{"formula": "AlIn3As4", "sg": "Pmm2", "xc": "r2SCANh", "volume [Å³/atom]": 26.7}
{"formula": "Sn7S5SeTe", "sg": "R3m", "xc": "HSE06", "volume [Å³/atom]": 26.6}
{"formula": "MoNb", "sg": "Amm2", "xc": "BEEF-vdW", "volume [Å³/atom]": 16.9}
{"formula": "Al2MoTi5C4", "sg": "P3m1", "xc": "SevenNet-l3i5 (machine-learned potential)", "remark": "without LO-TO splitting", "top optical phonon [cm-1]": 693}
{"formula": "Au3Na2CsBr6", "sg": "C2/m", "xc": "HSE06", "theoretical band gap [eV]": 4.13}
{"formula": "W2P", "sg": "I4/mcm", "case": "in the unit cell of W2B", "xc": "PBEsol", "density of states within about 0.2 eV of the Fermi level [states/eV per atom]": 0.528}
{"formula": "Pt2AsP3", "sg": "P2_1", "xc": "HSE06", "volume [Å³/atom]": 15.9}
{"formula": "CdZnHg2STe3", "sg": "Amm2", "case": "-0.8% biaxial strain in the (001) plane", "xc": "Stillinger-Weber (force field)", "lowest optical phonon at the zone centre (negative if imaginary) [cm⁻¹]": 43.85}
{"formula": "chalcopyrite copper gallium diselenide", "case": "external pressure of 2 GPa", "xc": "r2SCAN0", "theoretical smallest direct gap [eV]": 2.374, "experiment": "CuGaSe2 (chalcopyrite, I-42d) at ambient pressure: band gap = 1.67 eV"}
{"formula": "LuMoO4Cl", "sg": "P-1", "case": "+2% biaxial strain in the (001) plane", "xc": "PET-OMat-S (machine-learned potential)", "energy relative to the unstrained cell [meV/atom]": 6.155, "mean in-plane stress, positive in tension [GPa]": 2.735}
{"formula": "Y2ZnO4", "sg": "Cmcm", "xc": "vdW-DF-cx", "energy of formation [eV/atom]": -3.07}
{"formula": "K2H2S", "sg": "C2/c", "xc": "r2SCAN", "lowest optical phonon at the zone centre (negative if imaginary) [cm⁻¹]": 47.90}
{"formula": "Y3MgN", "sg": "Pm-3m", "case": "+1.5% equibiaxial strain in (001)", "xc": "HSE06", "lowest optical phonon at the zone centre (negative if imaginary) [cm⁻¹]": 116.4}
{"formula": "CaGaN", "sg": "P42/mmc", "xc": "r2SCAN+SOC", "density of states within about 0.2 eV of the Fermi level [states/eV per atom]": 0.317}
{"formula": "InCuGeTe3Se", "sg": "P1", "xc": "LDA", "remark": "doubtful", "mean electron mass [m_e]": 0.33}
{"formula": "TaV3Si2C2", "sg": "P3m1", "xc": "r2SCAN", "density of states within about 0.2 eV of the Fermi level [states/eV per atom]": 0.412}
{"formula": "MgAgInSn", "sg": "P3m1", "xc": "LDA", "volume [Å³/atom]": 23.4}
{"formula": "RhIr2ScB2", "sg": "Cmmm", "xc": "optB86b-vdW", "density of states within about 0.2 eV of the Fermi level [states/eV per atom]": 0.445}
{"formula": "PdBaO3", "sg": "P6_3mc", "case": "ε_[11-20] = +1.2%, uniaxial", "xc": "BLYP", "energy relative to the unstrained cell [meV/atom]": 0.604, "uniaxial stress, positive in tension [GPa]": 0.989}
{"formula": "Au2B", "sg": "P6_3/mmc", "xc": "AM05", "volume [Å³/atom]": 14.0}
{"formula": "SnCo2Sc", "sg": "Fm-3m", "case": "external pressure of 15 GPa", "xc": "HISS", "remark": "doubtful", "volume [Å³/atom]": 14.6, "experiment": "SnCo2Sc (Fm-3m) at ambient pressure: volume = 14.81 Å³/atom (diffraction)"}
{"formula": "anatase-type tin dioxide", "xc": "B1WC", "theoretical smallest direct gap [eV]": 3.640, "experiment": "SnO2 (tetragonal, P42/mnm): band gap = 3.6 eV"}
{"formula": "Ca2PtB", "sg": "R3m", "xc": "HSE06", "density of states within about 0.2 eV of the Fermi level [states/eV per atom]": 0.659}
{"formula": "HgCd2ZnSe4", "sg": "Cm", "xc": "r2SCAN+SOC", "mean electron mass [m_e]": 0.07}